[r2SCAN+rVV10] LaPt3 (space group Pm-3m), (111) surface: vacuum work function = 3.8 eV
[PBEsol] Ba4Al5 (space group P63/mmc): magnetic moment = 0.0 μB/atom
[r2SCAN+rVV10] (011) LaAg2 surface (space group Imma): surface formation energy = 1.0 J m-2
[r2SCAN] CaGdPd6 (space group Pmma): ΔH_f = -0.7 eV per atom
[r2SCAN+rVV10] Na2ScBr4F (space group I4/m): mean atomic volume = 28 Å3/atom
[a learned potential, on a structure that the potential relaxed and DFT didn't] La2NiI (space group Pnma): volume after relaxation with a machine-learning interatomic potential instead of DFT = 27.30 Å3/atom, E_f (MLIP energy and geometry, not DFT-relaxed) = -0.638 eV per atom, MLP-predicted formation energy with respect to competing phases for a structure relaxed by the MLP only, without DFT = 159 meV per atom
[PBEsol] NdNi2As2 (space group Pnma): mean atomic volume = 17 Å3/atom [lab value: NdNi2As2 (P4/nmm): volume 16.15 Å³/atom (diffraction)]
[r2SCAN+rVV10] (10-11) AlB2-type ZrB2 surface: surface formation energy = 3.2 J m-2